Calculated properties

- trigonal Hf2TaC3 [P-3m1]: PBEsol ρλ perpendicular to the c-axis 13.36 10⁻¹⁶ Ω m², bulk resistivity × MFP, c direction 13.21 10⁻¹⁶ Ω m², Hill-averaged Poisson ratio 0.196, speed of sound (longitudinal, polycrystalline) 6.467 km/s, isotropic aggregate V_S 3.975 km/s, Θ_D (elastic) 574.6 K
- D022 Al3Ta [I4/mmm]: AM05 near-Fermi-level density of states (DOS, window half-width ≈ 0.2 eV) 0.159 states/eV per atom, mean carrier speed at the Fermi energy 3.518 10⁵ m/s
- rock-salt CdTe [Fm-3m]: MS2 (remark: doubtful: it includes the strain energy of another functional's geometry) energy difference ΔE with respect to the wurtzite phase 128.5 meV atom⁻¹
- WNbCSi [P3m1]: PBEsol atomic volume 13.0 Å^3/atom
- beta-AgI, P = 4 GPa: GFN1-xTB (tight binding) atomic volume 33.3 Å^3/atom; vs experimental value: AgI (P63mc) at ambient pressure: volume = 34.03 Å³/atom (diffraction)
- tetragonal ZnNaSb [P4/nmm], P = 1 GPa: PBEsol near-Fermi-level density of states (DOS, window half-width ≈ 0.2 eV) 0.098 states/eV per atom, polarization-averaged intraband plasma energy 1.731 eV, bare in-plane plasma frequency ω_p,ab 2.083 eV, ħω_p,c 0.562 eV, orientationally averaged ρλ figure of merit 87.62 10⁻¹⁶ Ω m², ρλ perpendicular to the c-axis 63.69 10⁻¹⁶ Ω m²
- hexagonal close-packed Ru, P = 9 GPa: LDA frequency of the lowest Γ-point optical mode (negative values denote imaginary frequencies) 206.5 cm⁻¹
- antifluorite Li2Se, P = 8 GPa: WC directionally averaged hole effective mass (harmonic mean) 0.515 m0
- HfSiSe4 [I41/amd]: PBEsol conduction-band effective mass 0.19 m0
- cubic Au2S [Pn-3m]: HSE06+D3(BJ) theoretical lowest direct bandgap 2.938 eV
- beta′-ZnCu: PBEsol atomic volume 12.3 Å^3/atom; vs experimental value: volume = 12.77 Å³/atom (diffraction)
- rock-salt BaSe, P = 1 GPa: GW (G0W0@PBE) theoretical band-gap energy 3.04 eV; vs experimental value: BaSe (Fm-3m) at ambient pressure: band gap = 3.58 eV
- Heusler InPd2Sc: PET-OMAD-S (machine-learned potential) atomic volume 17.0 Å^3/atom
- cubic InP [F-43m]: PET-MAD-S 1.6 (machine-learned potential) atomic volume 25.7 Å^3/atom; vs experimental value: volume = 25.27 Å³/atom (diffraction)
- CaZn2As2 [P-3m1], at 2 GPa: WC directionally averaged hole effective mass (harmonic mean) 0.146 m0
- B2 MgLa [Pm-3m]: r²SCAN e-ph coupling constant 0.629, mean free path of electrons at room temperature 2.908 nm